PBE+D3(BJ) predicts that TaAs2 (space group I4/mmm) (on the lattice of WAs2) has an average nearest-neighbor distance of 2.697 Å and a mean distance d_avg of the 8 nearest atoms from the Ta site of 2.697 Å.

PET-OMat-S (machine-learned potential) predicts that InGa2P2Sb (space group Imm2, orthorhombic) has an atomic volume of 25.4 Å^3/atom.

PBEsol predicts that ordered Cd0.8Zn0.2Se0.2S0.8 (space group Cm, monoclinic) (uniaxial [010] strain of +2.4%) has a length of lattice vector a of 13.49 Å, a unit-cell edge length b of 4.164 Å, a unit-cell parameter c of 9.971 Å, a volumetric mass density of 4.960 g/cm3, an average nearest-neighbor distance of 2.458 Å and a shortest Se–neighbor distance in the first coordination shell of 2.607 Å.

rVV10 predicts that Mn2AsBr (space group P3m1, trigonal) has a total density of states (TDOS) at EF of 0.407 states/eV per atom and a mean Fermi speed of 1.317 10⁵ m/s.

PBEsol predicts that ordered SrHf0.5Ti0.5O3 (space group Amm2, orthorhombic) (remark: doubtful: it includes the strain energy of another functional's geometry) has a formation energy from the elements of -3.34 eV per atom.

PBE gives TaNbO5 (space group P21/m, monoclinic) a calculated bandgap energy of 2.23 eV.

PET-MAD-S 1.6 (machine-learned potential) gives Ge2SeTe (space group P4/mmm) (at 1.5 GPa) a lowest ω_opt(Γ) (< 0 if imaginary) of -124.2 cm-1.

r2SCAN predicts that KSbS2 (space group R-3m) has an atomic volume of 26.1 Å^3/atom.

rev-vdW-DF2 gives Ge2Sc2Te5 (space group P-3m1, trigonal) (P-3m1 site ordering, fraction of unlike pairs = 14%) a volumetric mass density of 5.632 g/cm3, an average nearest-neighbor distance of 2.845 Å, a length of lattice vector a of 4.101 Å and a unit-cell parameter c of 35.35 Å.

PET-OMat-S (machine-learned potential) predicts that zinc-blende BeO has an atomic volume of 7.1 Å^3/atom. As measured, BeO (P63mc) has a volume of 6.90 Å³/atom (diffraction).

PBE predicts that Cd2NiH4 (space group Cmmm, orthorhombic) has a DOS near EF (about ±0.4 eV) of 0.110 states/eV per atom.

PBE gives Na2MnNiO4 (space group I-4m2, tetragonal) a net magnetization of 0.40 μ_B/atom.

WC gives Au2Ag (space group P63/mmc) (remark: doubtful: it includes the strain energy of another functional's geometry) a formation energy from the elements of 0.03 eV per atom.

PBEsol predicts that Ru4GeSi3 (space group R3) (-2% biaxial strain in the (0001) plane) (remark: doubtful: the gap is so narrow that the bands may be crossed or inverted) has a calculated bandgap energy of 0.12 eV.

HSEsol gives ordered AlP0.5As0.5 (space group R3m, rhombohedral) a calculated bandgap energy of 2.03 eV.

PW91 gives TaInO2 (space group P-6m2, hexagonal) an atomic volume of 14.4 Å^3/atom.

PBE gives TaW (space group P3m1) a DOS near EF (about ±0.2 eV) of 0.889 states/eV per atom.

PBE predicts that ordered Na0.25Li0.75H (space group Pmmm, orthorhombic) ((100)-plane biaxial strain: +1.5%) has a lowest ω_opt(Γ) (< 0 if imaginary) of 161.8 cm-1, an orientationally averaged electronic relative permittivity εr,∞ of 3.804 and an orientationally averaged refractive index in the long-wavelength limit of 1.950.

PBEsol gives fluorite-type LaH2 (space group Fm-3m) (+1.5% uniaxial strain along [001]) a volumetric mass density of 5.323 g/cm3, an average nearest-neighbor distance of 2.426 Å, a shortest H–neighbor distance in the first coordination shell of 2.426 Å, a maximum first-shell H–neighbour separation r_max of 2.426 Å and an avg. transverse strain εT of -0.543 %. In experiments on unstrained LaH2 (fcc, Fm-3m), the density is 5.14 g/cm³.

PBEsol predicts that Ga2O3 (space group R3m, rhombohedral) (using the Al2O3 cell parameters) has a lowest ω_opt(Γ) (< 0 if imaginary) of 136.6 cm-1.

optB86b-vdW gives Ti3C2 (space group R3m, rhombohedral) ((0001)-plane biaxial strain: +1%) a DOS near EF (about ±0.2 eV) of 0.461 states/eV per atom.

HSE06@PBE gives Li8SiO6 (space group P63cm, hexagonal) (+4.5% [11-20]/[1-100] shear strain) a calculated bandgap energy of 6.28 eV.

PBE gives NaYZr2O6 (space group Amm2, orthorhombic) (initial symmetry: Cm (No. 8)) an atomic volume of 14.3 Å^3/atom.

rev-vdW-DF2 predicts that PbGeO2 (space group Cm, monoclinic) (pressure: 1 GPa) has a calculated smallest direct gap of 1.529 eV.

PBEsol gives GeSi4C (space group P3m1, trigonal) ((0001)-plane biaxial strain: +1%) an ε⊥ (normal to the (0001) plane) of -0.474 %.

PET-OMat-S (machine-learned potential) predicts that AlMo (space group P4/mmm, tetragonal) has an atomic volume of 15.3 Å^3/atom.

PBEsol gives beta-Ge3N4 (space group P63/m, hexagonal) ((0001)-plane biaxial strain: +1.5%) (remark: doubtful) a hole effective mass mh* harmonically averaged over directions of 3.278 m_e and a strain energy Es of 6.500 meV atom⁻¹.

PBE gives IrCo3 (space group Cmc21, orthorhombic) ((001)-plane biaxial strain: -0.8%) a maximum first-shell Co–neighbour separation r_max of 2.608 Å and an ε⊥ (normal to the (001) plane) of 0.558 %.

r2SCAN predicts that ordered Sb2As3Ga0.5Al0.5 (space group P3m1, trigonal) (remark: doubtful: it relaxed to a cell whose proportions differ from the given one's by over 8%) has a DOS near EF (about ±0.4 eV) of 0.250 states/eV per atom.

PBE predicts that Ti2CS (space group P63/mmc, hexagonal) (pressure: 8 GPa) has a change in cell volume of -4.027 %.

PBEsol predicts that NiCoB2 (space group P21/m, monoclinic) (-1.5% [100] uniaxial strain, lateral dimensions fixed) has an average nearest-neighbor distance of 1.923 Å, a shortest Co–neighbor distance in the first coordination shell of 2.060 Å and a maximum first-shell Co–neighbour separation r_max of 2.128 Å.

HSE06@PBE gives ordered ZnSn0.5Si0.5O3 (space group R3, rhombohedral) ((11-20)-plane biaxial strain: +1%) a calculated smallest direct gap of 3.881 eV.